Computed values

rhombohedral S2Se2TeZn5 (space group R3m, No. 160) / Stillinger-Weber (force field) / cell volume per atom: 23.0 A^3/atom
β-Sn (space group I41/amd), +0.5% uniaxial strain along [100] / DFT (r2SCAN) / cell volume per atom: 27.6 A^3/atom; vs lab value: unstrained Sn (I41/amd): volume 27.06 Å³/atom (298 K, diffraction)
trigonal Pd9TaV2 (space group P-3m1, No. 164) / SevenNet-0 (machine-learned potential) / heat of formation: -0.34 eV per atom
tetragonal AgAu2Zn (space group P4/mmm, No. 123), at 12 GPa / r2SCAN+SOC / cell volume per atom: 15.2 A^3/atom
Ge2In2Te5 (space group P-3m1) / DFT (LDA) / cell volume per atom: 27.2 A^3/atom
rhombohedral Br6In2KLa (space group R3, No. 146), on the lattice of KYIn2Br6 / DFT-PBEsol (remark: without LO-TO splitting) / highest Γ-point phonon frequency: 160 cm-1
monoclinic Ag4CdCu (space group C2/m, No. 12) / HISS / DOS near EF (about ±0.2 eV): 0.228 states/eV per atom
orthorhombic ordered Cd0.5Zn0.5Se (space group Pmn21, No. 31) / DFT (r2SCAN) / computed VBM–CBM gap: 1.33 eV; vs lab value: Cd0.5Zn0.5Se (alloy, F-43m): band gap 2.1 eV (experimental value quoted from Adachi's 2009 compilation)
Cs4K2Rb2Se3S (space group Fmm2) / hybrid DFT (HSE06) / ρ_calc: 3.237 g/cc / mean NN distance: 3.476 Å / cell length a: 11.49 Å / b-axis length: 11.53 Å / c: 16.27 Å / mean nearest-neighbour (NN) distance of sulfur for a coordination number of 8: 3.475 Å
K2NiF4-type Ca2SiO4 (space group I4/mmm), +3% biaxial strain in the (100) plane / DFT (r2SCAN) / total energy per atom referenced to zero strain: 17.92 meV/atom / half-trace of the in-plane stress tensor (compression negative): 8.848 GPa
rhombohedral LaLuO2 (space group R-3m, No. 166) / HSEsol+SOC / computed VBM–CBM gap: 0.00 eV
tetragonal Al2GaY (space group P4/mmm, No. 123) / MS-B86bl / heat of formation: -0.46 eV per atom